L12 ScAl3 in Pm-3m by r²SCAN -> formation energy -0.48 eV per atom [observed: formation enthalpy -174 kJ/mol, or -0.451 eV/atom (L12 ordered cubic, 300 K)]
Rh2ZnSi in Fm-3m by r²SCAN -> formation energy -0.69 eV per atom
Y3InO6 in Ia-3, cubic by r²SCAN -> formation energy -3.34 eV per atom
Tm10In3Bi3 in P-62m by r²SCAN -> formation energy -0.68 eV per atom
ScSe5 in Cmcm, orthorhombic by r²SCAN -> formation energy -0.69 eV per atom
PbGa2O4 in Ama2, orthorhombic by r²SCAN -> formation energy -1.85 eV per atom
low-temperature Mn4Al11 by r²SCAN -> formation energy -0.22 eV per atom [observed: formation enthalpy -318.1 kJ/mol, or -0.2198 eV/atom]
titanium monotelluride (TiTe) in P63/mmc, hexagonal by r²SCAN -> formation energy -0.76 eV per atom
Ta2Ga in I4/mcm, tetragonal by r²SCAN -> formation energy -0.31 eV per atom
Ca2Ga2Se2S3 in Pbca by r²SCAN -> formation energy -1.41 eV per atom
Ca2(CO3)F2 in Pbcn, orthorhombic by r2SCAN+rVV10 -> formation energy -3.15 eV per atom
BaAlGe in P-6m2, hexagonal by r²SCAN -> formation energy -0.57 eV per atom